Calculated properties

Compound & Symmetry & Case & experimental value & Method & Volume [Å³/atom] \\
\hline
TiAl & P63/mmc & - & - & r2SCAN & 16.6 \\
LaMg2S3 & P-3m1 & - & - & PBEsol & 19.7 \\
Hf2Ti2BiSb & I4mm & - & - & PBEsol & 20.2 \\
Ba2Zn4Bi3P & C222 & -1.5% biaxial strain in the (001) plane & - & HSE06 & 26.0 \\
CrC2 & P6422 & - & - & PBEsol & 7.0 \\
RhAlF6 & R-3 & -3% [1-100] uniaxial strain & - & PBEsol & 11.0 \\
SnInSb & F-43m & - & - & MS2 & 31.0 \\
Hg6S2Te3Se & Cm & - & - & PET-MAD-S 1.6 (machine-learned potential) & 31.3 \\
Co6NbTa & P4/mmm & - & - & r2SCAN & 11.7 \\
Sc4Au3In & R-3m & - & - & PET-OMat-S (machine-learned potential) & 20.5 \\
GaB5P6 & P31m & - & - & PET-MAD-S 1.6 (machine-learned potential) & 12.9 \\
SrZrO3 & P63/mmc & - & SrZrO3 (Pnma): volume = 13.79 Å³/atom (diffraction) & rigid-ion Morse (force field) & 15.2 \\
V2TiTa2N5 & P3m1 & - & - & r2SCAN & 9.7 \\
KTaO3 & Pm-3m & -2% uniaxial strain along [111] & unstrained KTaO3 (Pm-3m): volume = 12.69 Å³/atom (298 K, diffraction) & rev-vdW-DF2 & 12.6 \\
alpha-CrSr2O4 & - & - & CrSr2O4 (Pna21): volume = 14.80 Å³/atom (diffraction) & SevenNet-l3i5 (machine-learned potential) & 13.4 \\
Cd6SeSTe4 & C2 & - & - & optPBE-vdW & 30.1 \\
HgNa2S2 & I4/mmm & - & - & r2SCAN & 25.9 \\
palmierite-type Nb2Ba3O8 & - & - & volume = 17.29 Å³/atom (diffraction) & r2SCAN+D3(BJ)-ATM & 17.3 \\
Nb & - & +0.75% [001] uniaxial strain & unstrained Nb (Im-3m): volume = 18.07 Å³/atom (diffraction) & PBEsol & 17.5 \\
alpha-Sn & - & +0.5% isotropic strain within the (110) plane & unstrained Sn (Fd-3m): volume = 34.19 Å³/atom (diffraction) & LAK & 38.3 \\
Al4Ga2CuY & P4/mmm & - & - & PBEsol & 17.5 \\
Ga3InAs3Sb & P3m1 & - & - & r2SCAN & 25.7 \\
L21 GaCo2Fe & - & -1.5% [111] uniaxial strain & unstrained GaCo2Fe (Fm-3m): volume = 11.80 Å³/atom (diffraction) & CHGNet 0.3.0 (machine-learned potential) & 11.6 \\
HfTe & I41md & - & - & PET-OMat-S (machine-learned potential) & 23.6 \\